CsMnCl3 (R-3m): calculated and measured properties

Density: lab: 3.48 g/cm³ (CsMnCl3 I (rhombohedral, 9-layer), immersion); 3.49 g/cm³ (CsMnCl3 I (rhombohedral, 9-layer), X-ray density) | calculated: r2SCAN+U+rVV10 3.55 g/cm³; r2SCAN+U 3.43 g/cm³; DFT (PBE) 3.38 g/cm³; r2SCAN+rVV10 3.62 g/cm³; r2SCAN meta-GGA 3.5 g/cm³
Volume: lab: 27.94 Å³/atom (diffraction) | calculated: DFT (PBE) 28.88 Å³/atom; r2SCAN meta-GGA 27.94 Å³/atom; r2SCAN+U+rVV10 27.5 Å³/atom; r2SCAN+rVV10 26.96 Å³/atom; r2SCAN+U 28.48 Å³/atom
Curie-Weiss temperature: lab: -145 K (trigonal) | calculated: r2SCAN+U+rVV10 -115 K